Simulation summary

PBEsol predicts that a boron dopant on a carbon site (site 2 of 4) in trigonal C3 Ta2 Zr1 in P-3m1 (1 in 18) has a substitution energy of 0.55 eV.
PET-OMAD-S (machine-learned potential) gives an iodine dopant on a selenium site (site 1 of 3) in a sheet of Hf1 S1 Se1 (1 in 9) a substitution energy of 0.18 eV.
SCAN predicts that the (11-20) surface plane of hexagonal As1 Br2 K1 Sn2 in P-6m2 (6.3 Å film) has an ionization energy of 4.53 eV.
r2SCAN gives the (11-20) surface of TaMoN2 in P3m1 (6.1 Å film) (remark: doubtful: it includes the strain energy of another functional's geometry) a surface energy of 1.16 J/m2.
PBEsol gives orthorhombic Mg1 O3 Zn2 in Immm a calculated widest gap near the Fermi level of 1.748 eV and a calculated gap between filled and empty levels of 1.748 eV. In experiments on Mg1 O3 Zn2 (alloy, P63mc), the band gap is 3.99 eV (film, optical transmission).
PBE gives a neutral oxygen vacancy (site 6 of 6) in trigonal ordered Mg0.5Zn0.5O in P3m1 (36-atom cell, from the pure elements) a defect formation energy of 4.26 eV.
PBEsol predicts that monoclinic Se1 Ta1 Te3 W1 in Pm has a lattice constant a of 6.301 Å, a lattice constant b of 3.426 Å, a lattice constant c of 13.34 Å, a density of 9.537 g/cm³, a mean distance to the nearest neighbour of 2.693 Å and a β of the conventional cell of 90.58 °.
PBE predicts that an indium dopant on a mercury site in orthorhombic Ag1 Cu1 Hg1 I4 in P222 (1 in 4) (remark: doubtful) has a net spin moment of the cell of 0.500 μB and a largest spin moment on one atom of 0.110 μB.
PBE gives the (10-10) surface of Cu2InAlO4 in P-3m1 (8.1 Å film) an ionization energy of 4.89 eV.
HSE06@PBE gives monoclinic ordered Ga1.5Al0.5O3 in Cm a calculated band gap of 4.58 eV. As measured, Ga1.5Al0.5O3 (alloy, monoclinic beta, C2/m) has a band gap of 5.15 eV (film, XPS energy loss onset).
SevenNet-l3i5 (machine-learned potential) predicts that Se substituting for S (site 1 of 3) in NbWS3Te in P3m1 (1 in 12) (remark: doubtful: it includes the strain energy of another functional's geometry) has a substitution energy of 0.12 eV.
HSE06@PBE gives rhombohedral ordered ZnSn0.5Si0.5O3 in R3 a calculated band gap of 3.67 eV.